According to PET-MAD-S 1.6 (machine-learned potential), the (010) surface of W3Ge2Si4 in C2/m (4.6 Å film) has a surface formation energy of 2.0 J m-2. At the DFT (LDA) level, a 2D sheet of HfSrTe6 in #38 (2-layer stack) (remark: doubtful) shows a work function of 5.3 eV. At the DFT-r2SCAN level, ClH2LiO in #63 shows a formation energy from the elements of -1.5 eV per atom. In the lab, ClH2LiO (Cmcm) shows a formation enthalpy of -712.5 kJ/mol (powder, 298.15 K, National Bureau of Standards evaluation of thermochemical measurements). According to PET-OMAD-S (machine-learned potential), MoOs in #187 has a volume of 15 A^3/atom.